Simulation summary

| Formula | Symmetry | System | Theory | Remark | Result | expt. |
|---|---|---|---|---|---|---|
| γ-tungsten trioxide | - | - | B3LYP | - | calculated least direct gap 3.03 eV | smallest direct gap = 3.5 eV (direct optical gap, photoelectrochemical) |
| fluorite-type AuIn$_2$ | - | - | RPBE | - | volume 26 Å³/atom | volume = 22.91 Å³/atom (diffraction) |
| Na$_2$In$_2$GeS$_6$ | Cc, no. 9 | - | HSE06 | - | calculated band gap 3.5 eV | band gap = 3.17 eV (powder, 298 K, UV-vis diffuse reflectance) |
| Be$_3$Al$_2$Si$_6$O$_{18}$ beryl | - | - | HSEsol | - | electronic permittivity 2.40 | - |
| Ca2MgSi2O7 | P-421m | on the r2SCAN structure | AFQMC, under hydrostatic pressure | in a supercell of 24 atoms, carried to the infinite crystal by the RPA | bulk modulus 92 GPa | bulk modulus = 99 GPa (powder, synchrotron X-ray diffraction below about 1.7 GPa) |
| Sr$_2$ZnSn$_2$OS$_6$ | P$\bar{4}$2$_1$m, no. 113 | - | HSE06+D3 | - | calculated least direct gap 3.26 eV | band gap = 3.52 eV |
| tetragonal sodium thioantimonate | - | - | PBE0 | - | highest phonon at Γ with LO-TO splitting 414 cm⁻¹ | - |
| potassium triniobate | Cmcm, no. 63 | - | HSE06 | - | volume 15 Å³/atom | volume = 14.91 Å³/atom (diffraction) |
| zinc phosphorus trisulfide | C2/m, no. 12 | - | BLYP | it relaxed far from the starting structure | lattice constant a 6.157 Å; lattice constant b 10.667 Å; lattice constant c 12.694 Å; cell angle β 101.17 degrees | a = 5.958, b = 10.325, c = 6.765 Å (monoclinic layered, single crystal, single-crystal XRD, on the paper's own axes) |
| HoAu$_2$ | I4/mmm, no. 139 | single point on the r2SCAN geometry | RPA | - | formation energy -0.9 eV/atom | - |
| In2Te3 | Imm2 | on the r2SCAN+rVV10 structure | B3LYP | - | calculated least direct gap 1.26 eV | In2Te3 (F-43m): smallest direct gap = 1.14 eV (298 K) |
| silver tungstate | Pnn2, no. 34 | - | RPBE | the highest polar mode's | TO phonon at Γ 844 cm⁻¹ | - |